{"formula": "Al2RhRu", "sg": "#123", "case": "12 GPa", "xc": "PBEsol", "length of lattice vector a [Å]": 2.922, "c lattice constant [Å]": 5.856, "volumetric mass density [g/cm³]": 8.566, "average nearest-neighbor distance ⟨dNN⟩ [Å]": 2.524}
{"formula": "AuCuSn2", "sg": "#164", "xc": "PBEsol", "mean atomic volume [A^3/atom]": 20.4}
{"formula": "Fe3MnPd2Pt2", "sg": "#47", "xc": "PBEsol", "mean atomic volume [A^3/atom]": 13.5}
{"formula": "Zn2SeTe", "sg": "Pm", "case": "-1.5% biaxial strain in the (001) plane", "xc": "PBEsol", "mean atomic volume [A^3/atom]": 24.4}
{"formula": "cesium hexafluoroarsenate", "sg": "#148", "case": "using the CsSbF6 cell parameters", "xc": "RPBE", "conduction-band effective mass [m₀]": 1.33}
{"formula": "CGePb2", "sg": "#115", "xc": "PBE", "mean atomic volume [A^3/atom]": 25.8}
{"formula": "2H-CuGaO2", "sg": "P63/mmc", "xc": "GW (G₀W₀@PBEsol)", "theoretical bandgap [eV]": 2.15, "expt.": "CuGaO2 (Pna21): band gap = 1.47 eV (powder, diffuse reflectance absorption edge)"}
{"formula": "HgPbS8Zn6", "sg": "#156", "xc": "PET-MAD-S 1.6 (machine-learned potential)", "heat of formation [eV/atom]": -0.82}